DFT results

r2SCAN+rVV10 gives CoNi4Pd3 [Cmmm] a computed band gap E_g of 0.00 eV.

DFT (r2SCAN) predicts that Al4BN4As [R3m] has a density ρ of 3.517 g/cm^3, an average nearest-neighbour interatomic distance of 1.857 Å, an a of 2.951 Å, a c-axis length of 46.90 Å and an average distance from the As site to its first coordination shell of 2.133 Å.

DFT (PBEsol) predicts that LiLa2AgO2S2 [P-4m2] has a m_h* (harmonic average over directions) of 0.617 m_e, a Hill-averaged shear modulus G_H of 40.39 GPa, an isotropic Young's modulus in the Voigt–Reuss–Hill (VRH) scheme of 103.2 GPa, a C11 of 158.6 GPa and a C12 of 45.53 GPa.

r2SCAN+rVV10 predicts that FeLa2LiO6 [R-3] (-1% biaxial strain in the (11-20) plane) (remark: not the ground state) has a largest on-site spin moment of 2.436 μ_B, an E(ε) − E(0) of 1.826 meV per atom and an average in-plane stress (tensile positive) of -2.753 GPa.

vdW-DF-cx predicts that RhZnTi4 [P4/nmm] has a density of electronic states g(E) within roughly 0.4 eV on either side of the Fermi level of 0.745 states/eV per atom.

DFT (PBEsol) gives PbIn2Zr5 [I4/mmm] a density of electronic states g(E) within roughly 0.2 eV on either side of the Fermi level of 0.885 states/eV per atom.

As measured, Lu2S3 (R-3c) has a band gap of 3.2 eV. HSEsol gives Lu2S3 [Pnma] a computed band gap E_g of 1.42 eV.

DFT (r2SCAN) predicts that ordered MgSnTe0.75S0.25Se [P1] has a V/N of 26.4 Å³/atom.

MS-B86bl predicts that NiSe5SF2 [P1] has a computed minimum direct band gap of 1.135 eV.

DFT (r2SCAN) predicts that Al4CuTi2 [R-3m] has a density ρ of 4.114 g/cm^3, an average nearest-neighbour interatomic distance of 2.667 Å, an a of 4.353 Å, a c-axis length of 19.72 Å and an average nearest-neighbor distance at the 11-coordinate Ti site of 2.812 Å.

EV93 gives ZnNi2Sc2 [Immm] (-2.25% biaxial strain in the (010) plane) a density of electronic states g(E) within roughly 0.2 eV on either side of the Fermi level of 0.658 states/eV per atom.

hybrid DFT (HSE06) gives CeIrAl4Ga2 [P4/mmm] (at 6 GPa) a computed band gap E_g of 0.00 eV.

Experiment gives unstrained CaSiO3 (P-1) a volume of 13.26 Å³/atom (diffraction). DFT (r2SCAN) gives davemaoite (monocalcium silicate) [Pm-3m] (-3% uniaxial strain along [001]) a V/N of 9.0 Å³/atom.

MS0 predicts that ordered PbSn0.5Si0.5As2 [I-4] has a V/N of 27.8 Å³/atom.

hybrid DFT (HSE06) gives Pt6MnLi5 [Immm] (on the lattice of Mg5MnPt6) a density of electronic states g(E) within roughly 0.4 eV on either side of the Fermi level of 0.289 states/eV per atom, a spin polarisation in the vicinity of the Fermi level of 1.19 % and a largest on-site spin moment of 4.415 μ_B.

B3PW91 predicts that ordered HgS0.75Se0.25 [P-4m2] has a computed minimum direct band gap of 0.518 eV.